DFT results

Y₄MnS₇ (space group Cm) | r²SCAN | magnetic moment per atom 0.00 μ_B/atom
KScBr₄ (space group P-1) | r²SCAN | crystallographic density D_x 3.36 g/cm3 | decomposition energy ΔE_d (compound minus competing phases) 5 meV atom⁻¹ | cohesive energy 3.68 eV per atom
MnPd₂Zn (space group I4/mmm) | GGA-PBE | largest atom-resolved magnetic moment 3.85 μ_B | J_s 0.00 T | absolute DOS spin polarization at E_F 0.0 % | energy advantage of parallel spin alignment over the best alternative arrangement -86 meV per magnetic atom
UCuP₂ (space group I4/mmm) | GGA-PBE | largest atom-resolved magnetic moment 1.61 μ_B | J_s 0.33 T | absolute DOS spin polarization at E_F 74 % | energy advantage of parallel spin alignment over the best alternative arrangement 18 meV per magnetic atom; vs observed: net moment = 0.245 μB/atom (by magnetic measurements, on a single crystal)
HfPtSi (space group P-62m) | r²SCAN | magnetic moment per atom 0.00 μ_B/atom
K₂La₃Te₄ (space group P-3m1) | r2SCAN+rVV10 | formation energy -1.58 eV per atom
RbCuC₂ (space group P4₂/mmc) | r²SCAN | crystallographic density D_x 2.88 g/cm3 | decomposition energy ΔE_d (compound minus competing phases) 264 meV atom⁻¹ | cohesive energy 4.74 eV per atom
Ba₂Cu₂ThS₅ (space group C2/m) | r²SCAN | formation energy -1.81 eV per atom
CuNi4O5 (space group I4/m) | r²SCAN | crystallographic density D_x 6.90 g/cm3 | decomposition energy ΔE_d (compound minus competing phases) 47 meV atom⁻¹ | cohesive energy 4.71 eV per atom
Pd3Hg4Pb3 (space group Im-3m) | r2SCAN+rVV10 | calculated E_g 0.00 eV
K₂PdSb₂ (space group Cmcm) | r²SCAN | atomic volume 31.4 A^3/atom
Na2FeO3 (space group Cc) | r2SCAN+U | largest atom-resolved magnetic moment 3.12 μ_B | J_s 0.00 T | energy advantage of parallel spin alignment over the best alternative arrangement -8 meV per magnetic atom
RbBaNiO₃ (space group P2₁/m) | r2SCAN+U | calculated smallest direct gap 1.79 eV
AuTl (space group P6/mmm) | r²SCAN | formation energy 0.05 eV per atom
Sr₂La₃Sb₃ (space group P6₃/mcm) | GGA-PBE | magnetic moment per atom 0.00 μ_B/atom
RbNa₃Pt₂C₄ (space group P-3m1) | r2SCAN+rVV10 | K_0 50 GPa
CuSe₂Br₆ (space group P-1) | r2SCAN+rVV10 | formation energy -0.20 eV per atom
SrCuNpN₃ (space group Cmcm) | r²SCAN | crystallographic density D_x 8.21 g/cm3 | cohesive energy 5.03 eV per atom
Ge₂SiO₆ (space group C2/m) | r2SCAN+rVV10 | shear modulus G 72 GPa | elastic modulus (E) 172 GPa
Fe₃InN (space group Pm-3m) | r²SCAN | crystallographic density D_x 8.12 g/cm3 | decomposition energy ΔE_d (compound minus competing phases) 86 meV atom⁻¹ | cohesive energy 4.22 eV per atom | electronic DOS g(E_F) 0.17 per eV per atom
ScBe3As3 (space group P63/mmc) | r²SCAN | crystallographic density D_x 4.24 g/cm3 | decomposition energy ΔE_d (compound minus competing phases) 48 meV atom⁻¹ | cohesive energy 3.99 eV per atom | electronic DOS g(E_F) 0.05 per eV per atom
K₂NiF₅ (space group Immm) | r2SCAN+U | largest atom-resolved magnetic moment 0.90 μ_B | J_s 0.00 T | energy advantage of parallel spin alignment over the best alternative arrangement -69 meV per magnetic atom
Li₈Ga₃ (space group R-3m) | GGA-PBE | atomic volume 15.9 A^3/atom
delafossite AgLuO₂ | HSE | calculated E_g 3.50 eV